a photodiode's simulation (drift-diffusion, with HSE06's gap and AMSET on r2SCAN's bands) predicts that GaAlSe3 [Cm] (wavelength: 470, thickness: 400, diameter: 20, bias: 0.8, gap: HSE06, bands: semilocal) has a PD bandwidth of 19.25 GHz, a QE at 470 nm of 61 %, a η × f_3dB of 11.73 GHz and a J_sat of 3977.3 A/cm².
r2SCAN+rVV10 gives hexagonal VC (vanadium monocarbide) [P6_3/mmc, #194] a net spin moment of 0.00 μB/atom.
r2SCAN meta-GGA predicts that ZrNb13N [P4/nmm] has a calculated band-gap energy of 0.00 eV.
r2SCAN, for the best-conducting or the mean polarisation gives triclinic Th4LuLa2N7 [P1, #1] an Epl of the lowest plasmon mode (best-conducting or average polarization) of 2.02 eV.
r2SCAN+U gives trigonal NiNaIO6 [P312, #149] a volumetric mass density of 4.62 g/cm3.
Boltzmann equation in r2SCAN gives tetragonal CeCmO4 [P4/mmm, #123] (temperature: 300) a mean phonon Γ/ω at 300 K (r2SCAN BTE) of 2.27 % and a coherence fraction κC/(κP + κC) at 300 K from r2SCAN BTE calculations of 4.05 %.
r2SCAN meta-GGA gives rhombohedral BeSi2C2 [R3m, #160] a V/N of 11.6 Å^3/atom.
Boltzmann equation in the hybrid HSE06 gives Be2GeS4 [P-42m] (temperature: 300, grain: 20) an orientationally averaged κph at T = 300 K from the BTE with HSE06 force constants of 27.35 W m-1 K-1, a lattice thermal conductivity along the least conductive direction at 300 K (BTE, HSE06) of 25.27 W m-1 K-1, a ratio of largest to smallest principal lattice thermal conductivity at 300 K from the phonon Boltzmann equation at the HSE06 level of 1.25, an average fractional linewidth Γ/ω at T = 300 K from the HSE06 phonon BTE of 0.50 %, a HSE06 BTE fraction of phonon thermal conductivity arising from intermode tunneling at 300 K of 0.00 % and an orientation-averaged phonon thermal conductivity at 300 K for a crystallite size of 20 nm, calculated with the HSE06 hybrid functional of 6.1 W m-1 K-1.
r2SCAN+rVV10 gives tetragonal TiAlN2 [P4/mmm, #123] a compression modulus of 283 GPa.
r2SCAN meta-GGA predicts that tetragonal AlBAs2 [I-42d, #122] has a net spin moment of 0.00 μB/atom.
r2SCAN meta-GGA gives monoclinic La2Ba2NaAsS4 [C2/m, #12] a volumetric mass density of 4.34 g/cm3, a formation energy ΔEcp relative to the most competing phases of 63 meV per atom and a cohesion energy of 4.90 eV atom⁻¹.
HSE06 hybrid DFT gives rhombohedral BiTbO3 [R-3, #148] a V/N of 15.8 Å^3/atom.
r2SCAN+rVV10 predicts that orthorhombic AlNaSbAs3 [Pnma, #62] has an E_form of -0.37 eV atom⁻¹.
GGA-PBEsol predicts that rhombohedral Ti2B2C [R-3m, #166] has an electron-phonon resistivity at 300 K of 6.1 μΩ cm.
r2SCAN, of the electrons alone, at long wavelengths gives monoclinic La2B8O15 [P2/c, #13] a linear birefringence of 0.008 and a refractive index (RI) of 1.845.
r2SCAN+rVV10 gives cubic Sn3PbTe4 [Pm-3m, #221] a volumetric mass density of 6.88 g/cm3, a formation energy ΔEcp relative to the most competing phases of 5 meV per atom and a cohesion energy of 3.27 eV atom⁻¹.
phonons alone in r2SCAN, at 300 K gives LiAl7 [Fm-3m] a mean free path of conduction electrons at 300 K with the r2SCAN meta-GGA of 16.8 nm.
r2SCAN meta-GGA gives cubic Sc3SeS3 [I4_132, #214] an rms Fermi velocity of 3.70 10⁵ m/s, a plasma frequency for light polarized along a of 2.53 eV, a plasma energy along the b direction of 2.53 eV and an unscreened plasma frequency along c of 2.53 eV.
r2SCAN meta-GGA gives B4 zinc(II) oxide (remark: without LO-TO splitting) a top zone-centre optical mode of 544 cm-1. In experiments on ZnO (P63mc), the highest zone-centre phonon is 552 cm⁻¹ (the silent B1 mode, at 10 K, by inelastic neutron scattering, on a single crystal).
r2SCAN's bands fitted to HSE06's (with spin-orbit coupling) predicts that monoclinic CdMgSb4 [C2, #5] has a HSE06+SOC band gap of the bands used of 0.89 eV.
r2SCANh gives orthorhombic LuCsGeO4 [Pna2_1, #33] a net spin moment of 0.00 μB/atom.
HSE06 hybrid DFT predicts that trigonal Sn3CuBiSe5 [P3m1, #156] has a calculated band-gap energy of 0.11 eV.
Boltzmann equation in PET-OMat, on a structure that the potential relaxed and DFT didn't gives tetragonal CuCs3Br5 [I4/mcm, #140] (temperature: 300) a mode-averaged relative phonon linewidth ⟨Γ/ω⟩ (MLFF + BTE, 300 K) of 77.71 %.
derived from the Bethe-Salpeter equation (on r2SCAN's bands, from G0W0's gap), with any spin-orbit correction gives cation-ordered rock-salt lithium orthoniobate (gap: G0W0) a lowest bright exciton energy (incl. any SOC shift) of 5.47 eV.
Boltzmann equation in PET-MAD, on a structure that the potential relaxed and DFT didn't gives monoclinic Cd4Hg2Ba11Sb12 [C2/m, #12] (temperature: 300) a mean LTC at 300 K (phonon Boltzmann equation, machine-learned force field) of 0.44 W m-1 K-1, a mean phonon thermal conductivity κph at 300 K for isotopically pure material (Boltzmann transport, machine-learned force field) of 0.44 W m-1 K-1, a mode-averaged relative phonon linewidth ⟨Γ/ω⟩ (MLFF + BTE, 300 K) of 3.41 %, a wave-like tunneling fraction of κL at 300 K from the Boltzmann transport equation with a machine learning potential of 35.24 %, a four-phonon scattering rate normalized to the total rate for heat-carrying phonons at 300 K (BTE with MLP force constants) of 10.2 % and a MLIP-BTE mean free path Λ50 at 50% thermal conductivity accumulation at 300 K of 6.1 nm.
r2SCAN meta-GGA gives tetragonal Mn2NTe [P4/nmm, #129] a V/N of 18.8 Å^3/atom.
Boltzmann equation in the hybrid HSE06 gives triclinic SnGe4Si2 [P-1, #2] (temperature: 300) an orientationally averaged κph at T = 300 K from the BTE with HSE06 force constants of 26.40 W m-1 K-1, a lattice thermal conductivity along the least conductive direction at 300 K (BTE, HSE06) of 25.66 W m-1 K-1, a ratio of largest to smallest principal lattice thermal conductivity at 300 K from the phonon Boltzmann equation at the HSE06 level of 1.06, a mean fractional phonon linewidth ⟨Γ/ω⟩ at T = 300 K from HSE06 of 0.4 % and an off-diagonal share of the phonon thermal conductivity at 300 K calculated with HSE06 of 1.00 %.
r2SCAN meta-GGA gives Lu3BiSb2 [P-3m1] a G of 43 GPa and a Young's modulus of elasticity of 105 GPa.
r2SCAN+U predicts that orthorhombic Nb2Ti3FeO12 [Pmna, #53] has an E_form of -2.98 eV atom⁻¹.
r2SCAN meta-GGA predicts that the (331) surface of Tb2Hf2O7 [Fd-3m] (another cut) has a surface energy σ of 1.41 J m-2.
r2SCAN meta-GGA gives monoclinic FeSi3 [P2_1/m, #11] a compression modulus of 156 GPa.
r2SCAN+D4, from the Fermi surface predicts that rhombohedral Bi3Sb4 [R-3m, #166] has an average plasma frequency ωp of 10.01 eV.